AgCd2AlSe4 (space group P1), P1 chemical order, 58% hetero-pairs
functional: r2SCAN meta-GGA
energy relative to the Cm order: -11.26 meV/atom

Cd4S3Se (space group Pm)
functional: PET-OMat-S (machine-learned potential)
volume: 27.1 Å³ per atom

AgAl2Te4 (space group P-42m)
functional: DFT (PBEsol)
lowest optical phonon at the zone centre (negative if imaginary): 47.05 cm⁻¹

MgSc2Rh (space group P4/mmm)
functional: r2SCAN meta-GGA
bulk modulus: 71 GPa

åkermanite (dicalcium magnesium disilicate)
functional: DFT (PBEsol)
median energy of the optical transitions: 10.62 eV

Li4H16As3PC4O12 (space group P1)
functional: HSE06+D3(BJ)
remark: doubtful: the cell isn't fully relaxed
theoretical smallest direct gap: 6.718 eV

Fe6SnSi (space group P4/mmm), magnetic moments reversed on every other (100) plane
functional: r2SCAN meta-GGA
net moment: 0.06 μB per atom

SrMg2Pd (space group Cmcm)
functional: r2SCAN meta-GGA
remark: doubtful: the k-mesh, or the interpolation on it, may be too coarse
lattice constant a: 4.410 Å
lattice constant b: 11.32 Å
lattice constant c: 8.124 Å
measured: a = 4.364 Å (single crystal, single-crystal X-ray diffraction, on the paper's own axes)

Fe5MnNi6 (space group Immm)
functional: SevenNet-l3i5 (machine-learned potential)
shear modulus (Hill average): 71.93 GPa
Young's modulus (Hill average): 193.8 GPa
Poisson's ratio (Hill average): 0.347
longitudinal speed of sound in a polycrystal: 6.027 km/s
transverse speed of sound in a polycrystal: 2.918 km/s
elastic Debye temperature: 435.9 K

CoCu3Al2 (space group P4mm)
functional: r2SCAN meta-GGA
density of states within about 0.2 eV of the Fermi level: 0.352 states/eV per atom

Tl3AgH4 (space group Imm2)
functional: DFT-LDA
remark: doubtful: it includes the strain energy of another functional's geometry
energy of formation: 0.24 eV per atom

Sc2LiGa2 (space group P4/mbm)
functional: SevenNet-l3i5 (machine-learned potential)
remark: doubtful: it relaxed to a cell whose proportions differ from the given one's by over 8%
elastic constant C44: 36.84 GPa
Poisson's ratio (Hill average): 0.346
longitudinal speed of sound in a polycrystal: 4.809 km/s
transverse speed of sound in a polycrystal: 2.333 km/s
elastic Debye temperature: 289.2 K

CrRuFe2P4 (space group Pm)
functional: LAK
density of states within about 0.2 eV of the Fermi level: 0.288 states/eV per atom
spin polarisation near the Fermi level: -32.10 %
largest spin moment on one atom: 1.609 μB

Pt4AgPdSi2 (space group Cm)
functional: HSE06 hybrid DFT
density of states within about 0.2 eV of the Fermi level: 0.281 states/eV per atom

Zn3STe2 (space group P3m1), +1% uniaxial strain along [1-100]
functional: HSE06 hybrid DFT
theoretical band gap: 1.18 eV

Ag2FeSe2O6 (space group R-3m)
functional: r2SCAN meta-GGA
remark: not the ground state
density of states within about 0.4 eV of the Fermi level: 0.113 states/eV per atom
spin polarisation near the Fermi level: -92.25 %
elastic constant C11: 155.0 GPa
elastic constant C12: 66.80 GPa
elastic constant C13: 52.00 GPa
elastic constant C33: 83.23 GPa